Simulation summary

crystal; space group; case; method; remark; calculated Eg (direct) [eV]; experiment
ScAlN2; P-3m1; +1.5% biaxial strain in the (0001) plane, other dimensions held; PBE; -; 1.490; -
alpha-NaS; P-62m; at 1 GPa; PBE+D3; -; 1.712; -
ordered In0.5Ga0.25Al0.25N; P3m1, no. 156; +2.4% uniaxial strain along [0001]; GW (G0W0 from PBEsol); -; 0.820; -
ordered Ga0.5Al0.5As0.5Sb0.5; R3m, no. 160; +0.8% biaxial strain in the (0001) plane; HSE06@PBE; -; 0.800; -
ordered Hf0.6Zr0.4O2; I4/mmm, no. 139; -; SCAN; -; 3.981; -
ordered Ge0.25Si0.75O2; P3, no. 143; -; r²SCAN+D3(BJ); -; 5.577; -
MgZnSi2O6; Cm; -; r2SCAN; -; 2.467; -
cubic perovskite SrZrO3; -; -; HSEsol; -; 5.213; -
WMoS2Se2; P3m1; -; HSE06; -; 1.949; WMoS2Se2 (alloy, P63/mmc): optical gap = 1.74 eV (nanostructure, UV-Vis absorbance)
Bi2S3; -; two-dimensional crystal, +1.2% biaxial strain in its plane; PBEsol; -; 1.367; -
ordered PbS0.5Se0.5; -; two-dimensional crystal; PBEsol; -; 1.233; -
Bi5AsSe3Te3; P3m1; +3% biaxial strain in the (0001) plane; RPBE+D3; doubtful: the k-points may have missed a band edge, or a crossing of bands; 0.243; -
A-type Lu2O3; P-3m1; -0.8% uniaxial strain along [0001]; PBE; -; 4.113; unstrained Lu2O3 (cubic, Ia-3): band gap = 5.8 eV
ordered PbZr0.5Ti0.5O3; Amm2, no. 38; -1% uniaxial strain along [100]; PBE0; -; 4.017; -
ordered Ge0.5Sn2.5N4; F-43m, no. 216; +1.5% uniaxial strain along [001]; HSE06@PBE; -; 1.338; -
KCuH2O2; C2, no. 5; -; GW (G0W0 from PBE); -; 4.690; -
SnSiO4; Cc; -; HSE06@PBE; -; 4.917; -
ordered Ti0.25Zr0.75O2; I4/mmm, no. 139; at 4 GPa; HSE06; -; 3.370; -
PbSnF4; C2221, no. 20; started as C2221 (form 1); HSE06@PBE; -; 4.054; PbSnF4 (fluorite, Fm-3m): band gap = 3.5 eV (quenched to room temperature)
ordered In0.25Ga0.25Al0.5N; Cm, no. 8; -1.6% biaxial strain in the (001) plane; PBE; -; 1.810; -
AlB3N4; P-6m2; at 2 GPa; PBE0; -; 5.700; -
CLYC (Cs2LiYCl6); -; +1% biaxial strain in the (110) plane; HSE06@PBE; -; 6.537; unstrained Cs2LiYCl6 (Fm-3m): band gap = 7.5 eV (estimate from optical spectroscopy)
GaP; F-43m, no. 216; on the lattice of InP; HSE06; -; 0.547; unstrained GaP (phase not stated): smallest direct gap = 2.76 eV (first direct optical transition)
Mn2AsCl; P-6m2, no. 187; -; PBE; -; 0.844; -